Task: estimate the r2SCAN meta-GGA result for Cs2CaOsH6 (Fm-3m, cubic).
Answer: volume 15 Å³ per atom

Q: What does r2SCAN meta-GGA give for Na2CuPd2O4 (Cm)?
A: The volume is 12 Å³ per atom.

Q: What does r2SCAN meta-GGA give for Hf4Ta2N5 (R-3m, rhombohedral)?
A: The volume is 12 Å³ per atom.

Task: estimate the r2SCAN meta-GGA result for Li7Ni (Fm-3m, cubic).
Answer: volume 16 Å³ per atom

Task: estimate the r2SCAN meta-GGA result for Li17Sn2Ge (R-3m).
Answer: volume 18 Å³ per atom

Q: What does DFT-LDA give for KNi3P2 (P-3m1)?
A: The volume is 15 Å³ per atom.

Q: What does r²SCAN+rVV10 give for CsAs4O6F (P1)?
A: The volume is 18 Å³ per atom.

Q: What does DFT (PBE) give for YRuB3 (Cmcm, orthorhombic) (nonmagnetic calculation)?
A: The volume is 11 Å³ per atom.

Task: estimate the r²SCAN+U result for WF3 (Im-3, cubic).
Answer: volume 16 Å³ per atom

Q: What does r²SCAN+rVV10 give for LiRuIF5 (P-1, triclinic)?
A: The volume is 16 Å³ per atom.

Q: What does r2SCAN meta-GGA give for Cs4PtCN2 (C2/m, monoclinic) (nonmagnetic calculation)?
A: The volume is 34 Å³ per atom.

Task: estimate the r2SCAN meta-GGA result for Pb2TiTcO6 (Pnc2).
Answer: volume 13 Å³ per atom

Task: estimate the r2SCAN meta-GGA result for RbTiBr3 (P63/mmc).
Answer: volume 31 Å³ per atom

Task: estimate the r²SCAN+D4 result for Bi3AuSe2 (P-3m1, trigonal).
Answer: volume 28 Å³ per atom

Q: What does r²SCAN+rVV10 give for LuBiO3 (Pnma, orthorhombic)?
A: The volume is 13 Å³ per atom.

Task: estimate the r2SCAN meta-GGA result for CsCuO (Cmcm).
Answer: volume 26 Å³ per atom
In experiments on it, the volume is 25.60 Å³/atom (diffraction).

Q: What does DFT (PBE) give for Li5Zn2Al (P21/m, monoclinic)?
A: The volume is 16 Å³ per atom.

Q: What does r²SCAN+rVV10 give for La3Te4 (I-43d)?
A: The volume is 32 Å³ per atom.
In experiments on it, the volume is 31.79 Å³/atom (diffraction).

Task: estimate the r²SCAN+rVV10 result for CsPSe4 (C2/m, monoclinic).
Answer: volume 40 Å³ per atom

Q: What does DFT (PBE) give for Hf3Au (Pm-3n, cubic)?
A: The volume is 20 Å³ per atom.

Q: What does r2SCAN meta-GGA give for Li5Sn (Cmcm, orthorhombic)?
A: The volume is 18 Å³ per atom.

Q: What does HSE06 hybrid DFT give for Rb2TlLuF6 (P21, monoclinic)?
A: The volume is 21 Å³ per atom.

Task: estimate the r2SCAN meta-GGA result for Li2GeO3 (P21/c, monoclinic).
Answer: volume 11 Å³ per atom
When Li2GeO3 (Cmc21) is measured, the volume is 10.66 Å³/atom (diffraction).

Q: What does DFT (PBE) give for RuVSe (F-43m, cubic)?
A: The volume is 17 Å³ per atom.

Q: What does r2SCAN meta-GGA give for VFe2B2 (Amm2, orthorhombic)?
A: The volume is 9 Å³ per atom.

Q: What does r2SCAN meta-GGA give for Ti2NiAl3 (Cmcm, orthorhombic)?
A: The volume is 15 Å³ per atom.

Q: What does r²SCAN+U give for Li3MgNbO5 (Cm)?
A: The volume is 9 Å³ per atom.

Task: estimate the r2SCAN meta-GGA result for BPO4 (C2221, orthorhombic).
Answer: volume 10 Å³ per atom
In the lab, BPO4 (P3121) shows a volume of 9.48 Å³/atom (diffraction).

Task: estimate the r2SCAN meta-GGA result for La2Pt2Sn (Cmcm, orthorhombic).
Answer: volume 26 Å³ per atom

Q: What does r2SCAN meta-GGA give for KOsO2(OH)2 (C2221, orthorhombic)?
A: The volume is 10 Å³ per atom.

Task: estimate the DFT (PBE) result for CsAuTe (Cmcm, orthorhombic).
Answer: volume 46 Å³ per atom
Measurements on CsAuTe (Pmma) find a volume of 39.55 Å³/atom (diffraction).

Q: What does DFT (PBE) give for LaIrAl2As (I4mm)?
A: The volume is 20 Å³ per atom.